First-principles data

We ran r²SCAN on SrPbTi2O6 (P4/mmm) (at 6 GPa) and found that its lattice constant a is 3.882 Å, its lattice constant c is 7.770 Å, its density is 6.901 g/cm³, its mean distance to the nearest neighbour is 2.097 Å, its shortest distance from O to its first shell of neighbours is 1.929 Å and its longest distance from O to its first shell of neighbours is 1.956 Å.
When MoReS4 (P-6m2) is calculated with r²SCAN, the theoretical band gap is 0.00 eV.
When ZrNb2TiSi4 (Pmm2) is calculated with GGA-PBEsol, the lattice constant a is 3.634 Å, the lattice constant b is 7.531 Å, the lattice constant c is 4.572 Å, the density is 5.804 g/cm³ and the mean distance to the nearest neighbour is 2.595 Å.
We ran MACE-MPA-0 (machine-learned potential) on Ni3Sn2Bi2 (Cm) and found that its lowest optical phonon at the zone centre (negative if imaginary) is 70.75 cm⁻¹.
When GeHg2SnO5 (P3m1) (external pressure of 1.5 GPa) is calculated with r²SCAN+D3(BJ), the volume is 14.0 Å³ per atom.
We ran GGA-PBEsol on Sr2ZrRuO6 (I4/m) and found that its density of states within about 0.2 eV of the Fermi level is 0.258 states/eV per atom and its spin polarisation near the Fermi level is -93.87 %.
When MnFe2Ni9 (Cmmm) (-1.5% biaxial strain in the (001) plane) is calculated with PET-OMat-S (machine-learned potential), the energy relative to the unstrained cell is 3.912 meV/atom and the mean in-plane stress, positive in tension is -3.906 GPa.
When PdNi3Ag2Sn2 (Pm) is calculated with SevenNet-0 (machine-learned potential), the volume is 15.6 Å³ per atom.
When Zr3TiO6Te2 (Pm) (ε_biax = -0.8% in the (010) plane) is calculated with GGA-PBE (remark: doubtful: the gap is so narrow that the bands may be crossed or inverted), the theoretical band gap is 0.11 eV.
When EuSrHfZrO6 (F-43m) is calculated with PET-OMat-S (machine-learned potential), the volume is 14.3 Å³ per atom.
When Ca2MnCuO6 (P4/mmm) is calculated with PET-OMat-S (machine-learned potential), the volume is 11.1 Å³ per atom.
We ran GGA-PBE on InGa3Al2N6 (P3m1) and found that its lattice constant a is 3.241 Å, its lattice constant c is 15.90 Å, its density is 5.302 g/cm³ and its mean distance to the nearest neighbour is 1.953 Å.
When layered hexagonal aluminium nitride is calculated with GGA-PBEsol, the theoretical band gap is 3.34 eV. As measured, AlN (hexagonal) has a band gap of 6.2 eV (300 K, direct).
When samarium metal (P63/mmc) is calculated with CHGNet 0.3.0 (machine-learned potential), the volume is 34.2 Å³ per atom. When it is measured, the volume is 33.79 Å³/atom (diffraction).
We ran PET-OMat-S (machine-learned potential) on InFe3O6 (R3) (remark: without LO-TO splitting) and found that its highest zone-center phonon is 614 cm⁻¹.
We ran PET-OMat-S+D3(BJ) (machine-learned potential) on W2O3Se3 (Cmm2) (external pressure of 2 GPa) and found that its volume is 22.7 Å³ per atom.
We ran GGA-PBE on a sheet of PbMgO2 and found that its theoretical band gap is 2.38 eV.
When ordered Zr0.25Ti0.75O2 (Immm) (ε_biax = +1% in the (001) plane) is calculated with GGA-PBE, the theoretical smallest direct gap is 2.002 eV.
When TaNbO5 (Pm) (+2% uniaxial strain along [001], other dimensions held) is calculated with LDA, the energy relative to the unstrained cell is 5.664 meV/atom and the uniaxial stress, positive in tension is 6.944 GPa.
We ran r²SCAN on Ca2AlBiO6 (Fm-3m) (external pressure of 6 GPa) and found that its electron effective mass is 0.28 electron masses.
We ran GGA-PBE on MgCd2Sn3O6 (P3m1) and found that its formation energy is -1.17 eV per atom.
When Mg2CdZnO4 (C2/m) (+2% biaxial strain in the (100) plane) is calculated with HSE06+D3(BJ)-ATM, the theoretical band gap is 2.21 eV.
When wurtzite-derived magnesium germanium nitride is calculated with GGA-PBE, the lowest optical phonon at the zone centre (negative if imaginary) is 159.6 cm⁻¹, the mean electronic relative permittivity is 5.086 and the long-wavelength refractive index (mean over directions) is 2.255.
We ran MACE-MPA-0 (machine-learned potential) on AlIn3Sb2Bi2 (Fmm2) ([010] axis strained uniaxially by -2%) (remark: doubtful: it relaxed to a cell whose proportions differ from the given one's by over 8%) and found that its volume is 32.0 Å³ per atom.